Simulation summary

[WC] WSSe, two-dimensional (2D) nanosheet, same cell size and shape as SnSSe (remark: doubtful): work function = 5.29 eV
[r²SCAN] Mg₃Sc intermetallic (P6₃/mmc, hexagonal): formation energy = 0.24 eV/atom
[LDA] Co₂PtPd intermetallic (Pmmm, orthorhombic), (001) plane strained biaxially by +1.5%: calculated band gap = 0.00 eV
[GGA-PBE] cubic ZrO₂ (Fm3̄m, cubic): hole mass (harmonic mean over directions) = 0.711 m_e
[GGA-PBEsol] wurtzite SnC: lowest optical phonon at the zone centre (negative if imaginary) = 97.63 cm⁻¹
[PET-OMAD-S (machine-learned potential)] Ga₅PAs₂Sb₂ (R3m, rhombohedral): elastic constant C44 = 29.73 GPa, Poisson's ratio (Hill average) = 0.262, Vickers hardness (empirical estimate) = 4.984 GPa, longitudinal speed of sound in a polycrystal = 4.409 km/s, transverse speed of sound in a polycrystal = 2.505 km/s, elastic Debye temperature = 285.9 K
[revPBE] MgMn₆Sn₆ intermetallic (P6/mmm, hexagonal), magnetic ordering: ferromagnetic: magnetic moment = 1.09 μB/atom
[optB88-vdW] Ag₂GeS₃ (Cc, monoclinic): calculated band gap = 0.27 eV [expt.: Ag2GeS3 (Cmc21): optical gap 2.04 eV (extrapolated as for an indirect gap, at an unstated temperature, by diffuse reflectance, on a polycrystalline sample)]
[SevenNet-l3i5 (machine-learned potential)] In₂AlAs₃ (indium aluminum arsenide) (P3m1, trigonal): lowest optical phonon at the zone centre (negative if imaginary) = 41.03 cm⁻¹
[PET-OMat-S (machine-learned potential)] TaMnP (tantalum manganese phosphide) (P4/nmm, tetragonal): shear modulus (Hill average) = 104.0 GPa, Young's modulus (Hill average) = 268.8 GPa, elastic constant C11 = 313.6 GPa, elastic constant C12 = 214.3 GPa, elastic constant C13 = 124.0 GPa, elastic constant C33 = 392.5 GPa
[GGA-PBE] Mo₃TiCN₃ (P3m1, trigonal), (112̄0) plane strained biaxially by -2.25%: volume = 9.9 Å³/atom
[GGA-PBE] MnS (manganese sulfide) (P6₃/mmc, hexagonal), same cell size and shape as MnSe: magnetic moment = 0.00 μB/atom
[GGA-PBEsol] wurtzite MgTe, under an applied pressure of 1 GPa: change in volume = -2.579 %
[AM05] InGa2AlO6 (R3) (remark: doubtful: it includes the strain energy of another functional's geometry): formation energy = -2.06 eV/atom
[r²SCAN] AuTe₂I (Pmma, orthorhombic), (010) plane strained biaxially by -1.5% (remark: doubtful): density of states within about 0.2 eV of the Fermi level = 0.104 states/eV per atom
[rSCAN] SiSn (R3m, rhombohedral) (remark: doubtful: it includes the strain energy of another functional's geometry): formation energy = 0.19 eV/atom